SOGGA gives monoclinic Pt3Co4Ni [Pm, No. 6] a magnetic moment of 1.10 μB per atom.

DFT (PBEsol) predicts that monoclinic Mo2Ir3Co3 [Pm, No. 6] (+1.5% strain applied along the [100] axis) has a magnetic moment of 0.13 μB per atom.

PBEsol+U gives a sheet of NpSO5 (+2.4% biaxial strain in its plane) a magnetic moment of 0.14 μB per atom.

DFT (r2SCAN) gives orthorhombic NiAg [Pmma, No. 51] (FM state) a magnetic moment of 0.24 μB per atom.

hybrid DFT (HSE06) gives tetragonal CrAg2 [I4/mmm, No. 139] a magnetic moment of 0.00 μB per atom.

HSEsol gives ZrCo5 [F-43m] a magnetic moment of 1.38 μB per atom.

HSE12s gives tetragonal UCu2Si2 [P4/nmm, No. 129] a magnetic moment of 0.43 μB per atom. Experimentally, UCu2Si2 (I4/mmm) has a saturation moment per atom of 0.31 μB (single crystal, 4.2 K, magnetisation).

DFT (r2SCAN) predicts that orthorhombic Co3Ni3GeSi5 [Pmm2, No. 25] (-1.5% (001) biaxial strain) has a magnetic moment of 0.13 μB per atom.

DFT (PBEsol) predicts that cubic CsKUBr6 [F-43m, No. 216] (+1.5% (111) biaxial strain) has a magnetic moment of 0.22 μB per atom.

vdW-DF2 predicts that tetragonal FePtZnCu [I-4m2, No. 119] has a magnetic moment of 0.73 μB per atom.

rVV10 predicts that tetragonal Ag2MnGeS4 [I-4, No. 82] (collinear up-up-down state) has a magnetic moment of 0.21 μB per atom.

HISS predicts that hexagonal NbCo2 [P63/mmc, No. 194] ((0001) biaxial strain, ε∥ = +1.6%, ε⊥ = 0) has a magnetic moment of 1.56 μB per atom.

rev-vdW-DF2 predicts that trigonal BaIrSiO6 [P312, No. 149] (+6.75% shear deformation between [0001] and [11-20]) has a magnetic moment of 0.17 μB per atom.

TPSS predicts that cubic Ni3In [Pm-3m, No. 221] (FM state) has a magnetic moment of 0.19 μB per atom.

DFT (PBEsol) predicts that FePtPdCu [I-4m2] has a magnetic moment of 0.96 μB per atom.

DFT (r2SCAN) gives tetragonal Fe2Pd5Ni2Si [P4/mmm, No. 123] a magnetic moment of 0.89 μB per atom.

DFT (r2SCAN) predicts that monoclinic Co2Ni3 [C2/m, No. 12] has a magnetic moment of 1.16 μB per atom.

PBEsol+SOC gives EuSe2 [Immm] a magnetic moment of 1.99 μB per atom. As measured, EuSe2 (tetragonal, I4/mcm) has a saturation moment per atom of 2.333 μB (single crystal, in a saturating field, 2 K, isothermal magnetisation).

DFT (r2SCAN) gives trigonal Rh4NiCu [P3m1, No. 156] (-1.6% strain applied along the [0001] axis) a magnetic moment of 0.66 μB per atom.

PBEsol+SOC predicts that Co [Pm-3n] has a magnetic moment of 1.67 μB per atom. When Co (α) is measured, the saturation moment per atom is 1.71 μB.

DFT (r2SCAN) gives D019 MoCo3 a magnetic moment of 0.38 μB per atom.

DFT (PBEsol) gives orthorhombic Gd2B3C2 [Cmmm, No. 65] (+0.75% strain applied along the [001] axis) a magnetic moment of 2.02 μB per atom.

DFT (r2SCAN) predicts that Fe3Al2Si [P-3m1] (-1% biaxial strain in the (0001) plane) has a magnetic moment of 0.17 μB per atom.

hybrid DFT (HSE06) predicts that cubic CsNaMnH6 [F-43m, No. 216] has a magnetic moment of 0.33 μB per atom.

DFT (r2SCAN) gives tetragonal RuCu4Ni4 [I4/mmm, No. 139] a magnetic moment of 0.49 μB per atom.

TM predicts that tetragonal NbZrTi2O8 [P422, No. 89] has a magnetic moment of 0.08 μB per atom.

TM gives cubic Sr2LuFeO6 [Fm-3m, No. 225] (remark: not the ground state) a magnetic moment of 0.30 μB per atom.

DFT-LDA predicts that BaCo3Cu2 [P6/mmm] has a magnetic moment of 0.62 μB per atom.

hybrid DFT (HSE06) predicts that hexagonal YNi3Si2 [P6/mmm, No. 191] (lattice fixed to that of YRh3Si2) has a magnetic moment of 0.23 μB per atom.

vdW-DF2 predicts that Gd2CN2O2 [P-3m1] (-1.6% biaxial strain in the (0001) plane) has a magnetic moment of 2.00 μB per atom.

hybrid DFT (HSE06) gives monoclinic CaFeOTe [P21/m, No. 11] (+1% (001) biaxial strain) a magnetic moment of 0.00 μB per atom.

DFT (r2SCAN) gives orthorhombic Gd4PtHg2Ga [Pmmm, No. 47] a magnetic moment of 3.69 μB per atom.